| Formula | Symmetry | System | measured | Functional | Remark | Result |
|---|---|---|---|---|---|---|
| ordered Sr3Si0.5Ge0.5O | Pmma | under biaxial strain of +2.4% in the (001) plane | - | DFT (PBE) | - | longest Ge–neighbour distance in the first coordination sphere 3.339 Å; ε⊥ (normal to the (001) plane) -1.268 % |
| Ru8Nb4TaTi3 | P4mm | pressurized to 8 GPa | - | LDA (VWN) | - | density of states within about 0.4 eV of the Fermi energy 0.760 states/eV per atom |
| Cu4AlSi | P-6m2 | - | - | DFT (LDA) | - | density of states within about 0.2 eV of the Fermi energy 0.274 states/eV per atom |
| Zr3Ge3N8 | C2 | under biaxial strain of +1% in the (100) plane | - | GLLB-SC | - | theoretical energy gap 3.40 eV |
| ordered In0.5Ga0.5Te | - | freestanding sheet | - | DFT (PBE) | - | theoretical energy gap 1.54 eV |
| MoZrK2O6 | P4/mmm | - | - | DFT (r2SCAN) | - | volume 13.3 Å³/atom |
| ordered Ge0.5Si0.5O2 | P-3m1 | - | - | DFT (PBEsol) | - | volume 19.3 Å³/atom |
| ordered In0.5Al1.5O3 | Cm | under biaxial strain of +0.5% in the (001) plane | - | PBE+D3(BJ) | - | theoretical energy gap 2.91 eV |
| B3N2P | Imm2 | shear strain of +4.5% between the [001] and [100] directions | - | MACE-MPA-0 (machine-learned potential) | without LO-TO splitting | highest-frequency Γ mode without LO–TO splitting 692 cm-1 |
| Ti4AlC2As | P-6m2 | +2% uniaxial strain along [1-100] | - | MACE-MPA-0 (machine-learned potential) | - | volume 13.6 Å³/atom |
| LaAgF4 | P-6m2 | - | - | DFT (PBEsol) | - | formation enthalpy -2.93 eV per atom |
| BP | Fmm2 | - | - | AM05 | doubtful: it includes the strain energy of another functional's geometry | total energy per atom referenced to the wurtzite (B4) structure 457.9 meV/atom |
| Ga2La | P6/mmm | - | volume 23.71 Å³/atom (diffraction) | CHGNet 0.3.0 (machine-learned potential) | - | volume 23.8 Å³/atom |
| ordered CaMg1.75Zn0.25 | Amm2 | under biaxial strain of +1% in the (001) plane | - | DFT (PBEsol) | - | volume 26.7 Å³/atom |
| Fe6NbGe6 | P6/mmm | - | volume 13.40 Å³/atom (diffraction) | MACE-MPA-0 (machine-learned potential) | - | volume 13.7 Å³/atom |
| GeGaSbTe4 | - | freestanding sheet | - | DFT (PBEsol) | doubtful | workfunction 4.58 eV |
| PtMn | P4/mmm | +1% biaxial strain in the (110) plane, other dimensions held | unstrained PtMn (P4/mmm): ordered moment 4.3 μB (for Mn, atomically ordered) | DFT (r2SCAN) | not the ground state | density of states within about 0.2 eV of the Fermi energy 0.263 states/eV per atom; Fermi velocity averaged over the Fermi surface 9.308 10⁵ m/s; spin polarization near the Fermi level -9.37 %; maximum atom-resolved spin moment 4.041 μ_B |
| GeSi2N4 | Pm | -1.2% biaxial strain in the (001) plane | - | DFT (PBEsol) | - | unit cell dimension a 7.664 Å; b lattice parameter 2.932 Å; lattice constant c 7.802 Å; ρ_calc 4.016 g/cc; average distance from each atom to its closest neighbor 1.748 Å; distance from nitrogen to the closest atom in its first coordination shell 1.722 Å |
| Sb5As3 | Cm | - | - | PET-MAD-S 1.6 (machine-learned potential) | doubtful: it relaxed to a cell whose proportions differ from the given one's by over 8% | compression modulus 24 GPa |
| Ga2InSb2As | Imm2 | - | - | DFT (PBEsol) | - | formation enthalpy -0.15 eV per atom |
| Hf3ZrO8 | Pmm2 | - | - | DFT (r2SCAN) | - | theoretical energy gap 4.96 eV |
| ordered AgTa0.5Nb0.5O3 | Amm2 | - | - | revPBE | - | theoretical minimum vertical band gap 1.879 eV |
| NiAuSe2 | Amm2 | pressurized to 6 GPa | - | DFT (PBE) | doubtful: it relaxed to a cell whose proportions differ from the given one's by over 8% | theoretical energy gap 0.00 eV |
| ordered WS0.25Se1.75 | P3m1 | - | - | PBE+D3(BJ) | - | ρ_calc 9.277 g/cc; average distance from each atom to its closest neighbor 2.515 Å; unit cell dimension a 3.270 Å; lattice constant c 25.52 Å; avg. NN distance at the W site (6 neighbors) 2.521 Å |